Calculated properties

Task: estimate the TPSS result for Cd2Hg2S3Te (Pm).
Answer: computed gap between filled and empty levels 0.000 eV

Q: What does PET-OMat-S (machine-learned potential) give for Co2FeMn3Pt4 (Amm2) (remark: not the ground state)?
A: The energy of formation is -0.10 eV per atom.

Task: estimate the DFT (LDA) result for a (001) thin film of In2Zr (around 14 angstroms thick, outermost indium swapped out for tin).
Answer: computed band gap 0.00 eV

Task: estimate the DFT-PBEsol result for GeHg2Te4 (Fmm2).
Answer: volume 33.5 Å³ per atom

Task: estimate the DFT (LDA) result for an Al atom occupying a Pb lattice site in GeI4Pb (C2/m) (25% Al doping).
Answer: net spin moment of the cell 0.997 μB and largest spin moment on one atom 0.199 μB

Task: estimate the BEEF-vdW result for a neutral Hf vacancy (6-fold site) in C2Hf3Si (P63/mmc) (vs. pure elements, 36 atoms/cell) (remark: doubtful: it includes the strain energy of another functional's geometry).
Answer: defect formation energy 7.34 eV

Q: What does DFT-r2SCAN give for Cd2In2SiSn3Sr8 (Fmm2)?
A: The density is 4.607 g/cm³, the mean distance to the nearest neighbour is 3.166 Å, the lattice constant a is 9.308 Å, the lattice constant b is 9.732 Å, the lattice constant c is 24.50 Å and the mean distance from Si to its 2 nearest neighbours is 2.763 Å.

Task: estimate the DFT-HSE06 result for H substituting for O (site 3 of 4) in Zn3Ta2O8 (C2/c) (1 in 16).
Answer: computed widest gap near the Fermi level 3.686 eV, computed gap between filled and empty levels 1.372 eV, net spin moment of the cell 1 μB and largest spin moment on one atom 0.214 μB
Experimentally, undoped Zn3Ta2O8 (C2/c) has a band gap of 4.5 eV (powder, UV-Vis diffuse reflectance).

Q: What does DFT-HSE06 give for NbCo4Al (F-43m)?
A: The density of states within about 0.4 eV of the Fermi level is 0.254 states/eV per atom, the spin polarisation near the Fermi level is -28.17 % and the largest spin moment on one atom is 1.972 μB.

Q: What does DFT (LDA) give for RbTiSe2 (C2/c)?
A: The computed band gap is 0.17 eV.

Q: What does DFT (LDA) give for the (010) surface of ScZr5N6 (C2/m) (9.6 Å film)?
A: The density of states within about 0.2 eV of the Fermi level is 0.376 states/eV per atom.

Task: estimate the DFT-HSE06 result for the (110) facet of GeLaRh (I41md) (film thickness 4.6 Å).
Answer: density of states within about 0.2 eV of the Fermi level 0.632 states/eV per atom

Task: estimate the DFT (LDA) result for the (10-11) facet of Hf2N4Zr3 (P-3m1) (film thickness 10.9 Å) (remark: doubtful: it includes the strain energy of another functional's geometry).
Answer: surface energy 2.60 J/m²

Task: estimate the MACE-MPA-0 (machine-learned potential) result for In substituting for Mg in Mg2LaPt (Cmcm) (1 in 12).
Answer: substitution energy -0.27 eV

Q: What does DFT-PBEsol give for a neutral Ag antisite on the Pt site in AgPtY2 (P4/mmm) (vs. pure elements, 32 atoms/cell)?
A: The defect formation energy is 1.61 eV.

Q: What does DFT-r2SCAN give for V2MoMn (Pmma)?
A: The energy of formation is -0.09 eV per atom.